{"formula": "monoclinic Bi3TiSbO9", "sg": "P2_1, no. 4", "xc": "r2SCAN", "ion-clamped dielectric constant": 5.59, "lattice contribution to the static dielectric constant": 45.0, "real part of the refractive index": 2.36, "optical anisotropy Δn": 0.072, "electronic zero-frequency reflectivity R(0)": 0.164, "clamped-ion polarisability [Å³ per formula unit]": 26.9}
{"formula": "Y3Si6N11", "sg": "P4bm", "xc": "HSE06", "ion-clamped dielectric constant": 4.62, "real part of the refractive index": 2.15, "optical anisotropy Δn": 0.042, "electronic zero-frequency reflectivity R(0)": 0.133, "clamped-ion polarisability [Å³ per formula unit]": 31.0}
{"formula": "hexagonal Y3CuGeS7", "sg": "P6_3, no. 173", "xc": "HSE06", "ion-clamped dielectric constant": 6.62, "real part of the refractive index": 2.57, "optical anisotropy Δn": 0.028, "electronic zero-frequency reflectivity R(0)": 0.194, "clamped-ion polarisability [Å³ per formula unit]": 38.2}
{"formula": "triclinic CaZnFe(AsO4)2(O2)", "sg": "P-1, no. 2", "xc": "HSE06", "ion-clamped dielectric constant": 3.49, "real part of the refractive index": 1.87, "optical anisotropy Δn": 0.198, "electronic zero-frequency reflectivity R(0)": 0.092, "clamped-ion polarisability [Å³ per formula unit]": 19.9}
{"formula": "orthorhombic Ba2YAlS5", "sg": "Cmc2_1, no. 36", "xc": "r2SCAN and r2SCAN+rVV10", "ion-clamped dielectric constant": 4.85, "lattice contribution to the static dielectric constant": 6.42, "real part of the refractive index": 2.20, "optical anisotropy Δn": 0.077, "electronic zero-frequency reflectivity R(0)": 0.141, "clamped-ion polarisability [Å³ per formula unit]": 31.4}
{"formula": "Pb2ZrTiO6", "sg": "P4mm", "xc": "r2SCAN", "ion-clamped dielectric constant": 5.78, "lattice contribution to the static dielectric constant": 109, "real part of the refractive index": 2.40, "optical anisotropy Δn": 0.067, "electronic zero-frequency reflectivity R(0)": 0.170, "clamped-ion polarisability [Å³ per formula unit]": 20.2, "lab value": "PbZr0.5Ti0.5O3 (alloy, P4mm): refractive index 2.54 (film, ellipsometry at 633 nm); PbZr0.5Ti0.5O3 (perovskite, P4mm): electronic permittivity 5.64 (film, spectroscopic ellipsometry)"}
{"formula": "triclinic Ni3Fe4(PO4)6", "sg": "P-1, no. 2", "xc": "HSE06", "ion-clamped dielectric constant": 3.51, "real part of the refractive index": 1.87, "optical anisotropy Δn": 0.064, "electronic zero-frequency reflectivity R(0)": 0.092, "clamped-ion polarisability [Å³ per formula unit]": 43.9}
{"formula": "trigonal Ta2MoO6", "sg": "P-31m, no. 162", "xc": "HSE06", "ion-clamped dielectric constant": 6.94, "real part of the refractive index": 2.63, "optical anisotropy Δn": 0.433, "electronic zero-frequency reflectivity R(0)": 0.202, "clamped-ion polarisability [Å³ per formula unit]": 17.0}
{"formula": "orthorhombic MgFe2O5", "sg": "Cmcm, no. 63", "xc": "PBEsol+U", "ion-clamped dielectric constant": 12.5, "lattice contribution to the static dielectric constant": 17.8, "real part of the refractive index": 3.54, "optical anisotropy Δn": 0.337, "electronic zero-frequency reflectivity R(0)": 0.313, "clamped-ion polarisability [Å³ per formula unit]": 16.6}
{"formula": "Ba3Fe2PtO9", "sg": "P63mc", "xc": "HSE06", "ion-clamped dielectric constant": 7.73, "real part of the refractive index": 2.78, "optical anisotropy Δn": 0.397, "electronic zero-frequency reflectivity R(0)": 0.222, "clamped-ion polarisability [Å³ per formula unit]": 32.7}
{"formula": "orthorhombic RbBeF3", "sg": "P2_12_12_1, no. 19", "xc": "HSE06", "ion-clamped dielectric constant": 1.82, "real part of the refractive index": 1.35, "optical anisotropy Δn": 0.006, "electronic zero-frequency reflectivity R(0)": 0.022, "clamped-ion polarisability [Å³ per formula unit]": 4.14, "lab value": "RbBeF3 (phase not stated): refractive index 1.338 (at 589 nm)"}
{"formula": "rhombohedral Ag2Ta4O11", "sg": "R-3c, no. 167", "xc": "HSE06", "ion-clamped dielectric constant": 4.98, "real part of the refractive index": 2.23, "optical anisotropy Δn": 0.061, "electronic zero-frequency reflectivity R(0)": 0.145, "clamped-ion polarisability [Å³ per formula unit]": 28.0}
{"formula": "rhombohedral MnSc2SnO6", "sg": "R3, no. 146", "xc": "r2SCAN+U and HSE06", "ion-clamped dielectric constant": 4.02, "lattice contribution to the static dielectric constant": 11.2, "real part of the refractive index": 2.01, "optical anisotropy Δn": 0.049, "electronic zero-frequency reflectivity R(0)": 0.112, "clamped-ion polarisability [Å³ per formula unit]": 14.2}
{"formula": "WMoTeSe3", "sg": "P-6m2", "xc": "r2SCAN and r2SCAN+rVV10", "ion-clamped dielectric constant": 13.3, "lattice contribution to the static dielectric constant": 0.46, "real part of the refractive index": 3.65, "optical anisotropy Δn": 1.424, "electronic zero-frequency reflectivity R(0)": 0.325, "clamped-ion polarisability [Å³ per formula unit]": 25.1}
{"formula": "orthorhombic Sb2O2(SO4)", "sg": "P2_12_12, no. 18", "xc": "r2SCAN and r2SCAN+rVV10", "ion-clamped dielectric constant": 3.61, "lattice contribution to the static dielectric constant": 11.4, "real part of the refractive index": 1.90, "optical anisotropy Δn": 0.142, "electronic zero-frequency reflectivity R(0)": 0.096, "clamped-ion polarisability [Å³ per formula unit]": 14.9}
{"formula": "tetragonal Ba6Hf5S16", "sg": "I4/mmm, no. 139", "xc": "r2SCAN and r2SCAN+rVV10", "ion-clamped dielectric constant": 7.29, "lattice contribution to the static dielectric constant": 46.0, "real part of the refractive index": 2.70, "optical anisotropy Δn": 0.066, "electronic zero-frequency reflectivity R(0)": 0.211, "clamped-ion polarisability [Å³ per formula unit]": 110}